DFT results

compound & symmetry & functional & remark & V/N [Å³ per atom] & experiment \\
\hline
TiSnPt$_2$Se$_8$ & Cm & HSE06+D3 & - & 23.5 & - \\
A15 tungsten & - & DFT (r2SCAN) & - & 16.2 & volume 16.42 Å³/atom (diffraction) \\
TlSe-type In$_{0.5}$Ga$_{0.5}$Te & I4/mcm & DFT (r2SCAN) & - & 30.9 & - \\
Sc$_2$RhGa$_3$ & P6$_3$/mmc & PET-OMat-S (machine-learned potential) & - & 17.0 & - \\
SrMgZn$_2$F$_8$ & Cmmm & PET-MAD-S 1.6 (machine-learned potential) & - & 13.0 & - \\
Cs$_3$K$_2$NaAs$_2$ & C2/m & DFT (r2SCAN) & - & 47.0 & - \\
ScNbSi & P4/nmm & DFT (PBEsol) & - & 18.0 & - \\
TaCo$_2$Al$_5$ & P2/m & DFT (PBEsol) & - & 13.9 & - \\
Sc2ZnN & Cmcm & DFT (r2SCAN) & - & 15.1 & - \\
Fe$_2$NiSn$_3$ & Cmmm & hybrid DFT (HSE06) & doubtful: the cell isn't fully relaxed & 18.5 & - \\
Ba$_3$Hf$_3$As$_5$P & Cm & hybrid DFT (HSE06) & - & 26.2 & - \\
ZrPtGe & Pnma & MACE-MPA-0 (machine-learned potential) & - & 17.4 & volume 16.91 Å³/atom (295 K, diffraction) \\
NiSnSb & R-3m & MACE-MPA-0 (machine-learned potential) & - & 21.7 & - \\
MoCu4Ni3 & Pmm2 & vdW-DF2 & - & 13.2 & - \\
Ga$_2$In$_2$As$_3$Sb & Cmm2 & PET-MAD-S 1.6 (machine-learned potential) & - & 27.1 & - \\
VPdNi$_4$ & F$\bar{4}$3m & PET-OMat-S (machine-learned potential) & - & 11.9 & - \\